When MgNa2SiSe4 [C2] is calculated with r2SCAN, without spin-orbit coupling, over all directions, the electron effective mass m* is 0.28 m_0. When the (001) surface of Ta7WSi16 [P222] is calculated with RPBE, the E_ads(N) from RPBE is -1.35 eV. We ran a search for hops corrected in HSE06 (with a learned potential, which alone relaxed some or all structures) on TaSm2PrO7 [Cmcm] (ion: O, by: vacancy, directions: 1) (remark: here with no correction for the supercell's size) and found that its O vacancy migration barrier along the lowest-energy path (HSE06) is 1.19 eV. When V2SnBr6 [C2/m] is calculated with r2SCAN+rVV10, the lowest energy among non-FM spin configurations, referenced to FM is -105 meV per magnetic atom. We ran r2SCAN on W2ReSi6 [C2/m] and found that its atomic volume is 13.3 A^3/atom. We ran r2SCAN+rVV10 on BaSrO2 [R-3m] and found that its B0 is 87 GPa. We ran r2SCAN+rVV10 on Bi2Pb2O4Te [I4/mmm] (orbitals: Bi O Pb Te) and found that its O p contribution to the monolayer conduction band minimum is 3 %, its relative Pb-s weight at the conduction band edge of the isolated layer is 1 %, its Pb p contribution to the monolayer conduction band minimum is 9 %, its relative Te-s weight at the conduction band edge of the isolated layer is 8 % and its Te p contribution to the monolayer conduction band minimum is 0.00 %. When RuC2O2Cl2 [C2/c] is calculated with r2SCAN, the ΔHf is -0.92 eV per atom. We ran HSE06+D3 on ZnYAsS [P3m1] and found that its computed energy band gap is 1.58 eV. When MoVLiO6 [P2/m] is calculated with G0W0@r2SCAN, the computed Eg (G0W0) is 4.20 eV. We ran r2SCAN+U on monoclinic TiO [C2/m] (no spin) and found that its ΔHf is -2.56 eV per atom. As measured, TiO (C2/m) has a formation enthalpy of -542.6 kJ/mol (298 K, Kubaschewski thermochemical tables). We ran r2SCAN on NaAgCl2 [R-3m] and found that its atomic volume is 21.6 A^3/atom. We ran r2SCAN+rVV10 on Bi6Sr4Se13 [P21/m] and found that its shear modulus μ is 21 GPa and its modulus of elasticity is 55 GPa. When the La2O3(10-10) surface [R-3c] is calculated with r2SCAN, the E_surf is 0.98 J/m². We ran r2SCAN on Ru4GdCsSi2As2 [P4/mmm] (remark: the magnetic order is undecided) and found that its largest local moment is 7.05 μ_B, its μ_0M_s is 0.40 T, its absolute value of the spin polarization at EF is 3 % and its lowest energy among non-FM spin configurations, referenced to FM is 1 meV per magnetic atom. We ran r2SCAN+rVV10 on Sr16Te15 [Im-3m] (no spin) and found that its ΔHf is -1.95 eV per atom.